r²SCAN predicts that orthorhombic RuSrO$_{3}$ in Imma has a near-Fermi-level density of states (DOS, window half-width ≈ 0.4 eV) of 0.271 states/eV per atom, a spin polarization P close to the Fermi level of -83.81 % and a largest on-site spin moment of 1.120 μ_B. Measurements on RuSrO3 (Pnma) find an ordered moment of 1.4 μB (for Ru, neutron powder diffraction).